Within GGA-PBEsol, Co4AlInGaGe (Pmm2) is found to have a volume of 12 Å³ per atom.
SrMg<sub>2</sub>Sb<sub>2</sub>O<sub>8</sub> (R-3) was studied in r²SCAN, where its calculated smallest direct gap equals 2.766 eV.
NiBiIn4 (P4/mmm) was studied in PET-OMat-S (machine-learned potential), where its lowest optical phonon at the zone centre (negative if imaginary) equals 43.15 cm⁻¹.
Ba2Cu3Ga (Pmm2) was studied in BEEF-vdW, where its formation energy equals -0.2 eV per atom.
CdHgZn2S4 (R3m) (-4.5% uniaxial strain along [11-20]) was studied in LDA, where its calculated smallest direct gap equals 0.346 eV.
Within OFR2, cubic calcium metagermanate perovskite is found to have a volume of 10 Å³ per atom. As measured, CaGeO3 (Pnma) has a volume of 10.32 Å³/atom (diffraction).
Within RS-DDH, ordered Sc<sub>0.5</sub>Al<sub>0.5</sub>N (P3m1) (-0.8% biaxial strain in the (0001) plane) is found to have a calculated smallest direct gap of 4.429 eV.
Ag<sub>2</sub>GeTe<sub>2</sub>S (Cmc2<sub>1</sub>) was studied in LDA (remark: without LO-TO splitting), where its highest zone-center phonon equals 312 cm⁻¹.